{"compound": "NiAg", "space_group": "Pm-3m", "system": "(110) surface, 8.5 Å film", "method": "GGA-PBE", "magnetic moment [μB per atom]": 0.20}
{"compound": "GeCrTe3", "space_group": "R-3", "method": "DFT-LDA", "magnetic moment [μB per atom]": 0.60, "experimental value": "saturation moment per atom 0.6 μB (layered van der Waals honeycomb, single crystal, 2 K, isothermal magnetization)"}
{"compound": "iron (Fe)", "system": "thin film exposing the (001) face, thickness ~10 Å, Ru replacing the outermost Fe atoms", "method": "GGA-PBE", "magnetic moment [μB per atom]": 1.83}
{"compound": "TiVO4", "space_group": "P-421m", "method": "r²SCAN+rVV10", "magnetic moment [μB per atom]": 0.17}